Q: What does DFT-r2SCAN give for Ti9Ta11Ge8C16 [R-3m]?
A: The formation energy is -0.72 eV/atom.

Task: estimate the DFT-r2SCAN result for rhombohedral LiV6O7 [R-3m].
Answer: shear modulus 82 GPa and Young's modulus 212 GPa

Q: What does r²SCAN+D4 give for orthorhombic In2Se5 [P2_12_12_1]?
A: The shear modulus is 11 GPa and the Young's modulus is 26 GPa.

Task: estimate the r²SCAN+rVV10 result for PtTe2 [P-3m1].
Answer: volume 25.0 Å³/atom
Experimentally, it has a volume of 24.43 Å³/atom (diffraction).

Q: What does the study of adsorption in BEEF-vdW (on RPBE's structures) give for the rhombohedral ZrTa2Al2C2(0001) surface [R-3m] (slab: large)?
A: The spread of the adsorption energy of CO over BEEF-vdW's ensemble is 0.38 eV.

Task: estimate the DFT-r2SCAN result for orthorhombic Ca(N3)2 (calcium azide) [Fddd].
Answer: formation energy -0.20 eV/atom
Experiment gives it a formation enthalpy of 3.5 kcal/mol (298 K).

Task: estimate the r²SCAN+U+rVV10 result for trigonal Ta2MoO6 [P-31m].
Answer: shear modulus 94 GPa and Young's modulus 243 GPa

Task: estimate the HSE06 with spin-orbit coupling result for trigonal SrCd2Sb2 [P-3m1].
Answer: calculated band gap 0.40 eV